{"formula": "ordered Ga0.5Al0.5Se0.875S0.125", "sg": "P3m1", "xc": "r²SCAN+D3(BJ)", "CBM effective mass [m_e]": 0.53}
{"formula": "Ga6AsSb5", "sg": "C222", "xc": "r2SCAN", "CBM effective mass [m_e]": 0.02}
{"formula": "orthorhombic TiBaO3", "case": "applied [001]–[010] shear of +5.4%", "xc": "PBEsol", "CBM effective mass [m_e]": 0.59, "experiment": "unstrained TiBaO3 (P4mm): electron mass = 6.5 m_e"}
{"formula": "MgCa4Te4S", "sg": "Immm", "xc": "LDA", "remark": "doubtful", "CBM effective mass [m_e]": 0.38}
{"formula": "ordered W0.75Mo0.25O3", "sg": "Pmm2", "xc": "r2SCAN", "remark": "doubtful", "CBM effective mass [m_e]": 0.27}
{"formula": "ordered Hf0.5Ti0.5MoO5", "sg": "P-1", "case": "uniaxial strain ε = +2.4% along [001]", "xc": "PBEsol", "CBM effective mass [m_e]": 1.01}
{"formula": "Bi2S3", "sg": "P21/m", "case": "constrained to the Bi2Se3 lattice", "xc": "r²SCAN+D4", "remark": "doubtful", "CBM effective mass [m_e]": 0.25, "experiment": "Bi2S3 (Pnma): electron mass = 0.76 m_e (polycrystal, 3.4e+19 carriers per cm³, 295 K)"}
{"formula": "C6H8B2Te4", "sg": "P-1", "case": "0.5 GPa", "xc": "r²SCAN+D3(BJ)", "CBM effective mass [m_e]": 1.41}
{"formula": "Al5Sb3Se3", "sg": "Pmm2", "case": "under uniaxial strain of +2.4% in the [010] direction, other dimensions fixed", "xc": "r2SCAN", "CBM effective mass [m_e]": 0.23}
{"formula": "C6H6BrN", "sg": "P21/m", "case": "1.5 GPa", "xc": "r²SCAN+rVV10", "remark": "doubtful", "CBM effective mass [m_e]": 3.06}
{"formula": "CBr3F", "sg": "Pnma", "xc": "GLLB-SC", "remark": "doubtful", "CBM effective mass [m_e]": 1.62}
{"formula": "H4SnNI3", "sg": "R3", "xc": "r2SCAN", "CBM effective mass [m_e]": 0.46}
{"formula": "C9H11ClN2O", "sg": "P-1", "case": "2 GPa", "xc": "HISS", "remark": "doubtful", "CBM effective mass [m_e]": 4.31}
{"formula": "ordered In0.4Ga0.6P0.8Sb0.2", "sg": "Cm", "case": "constrained to the In2Al3P4Sb lattice", "xc": "r2SCAN", "CBM effective mass [m_e]": 0.08}
{"formula": "BeCl2", "sg": "Ibam", "case": "constrained to the BeBr2 lattice", "xc": "LDA+SOC", "CBM effective mass [m_e]": 0.46}
{"formula": "Sc4In3N7", "sg": "I4/mmm", "xc": "r2SCAN", "CBM effective mass [m_e]": 0.34}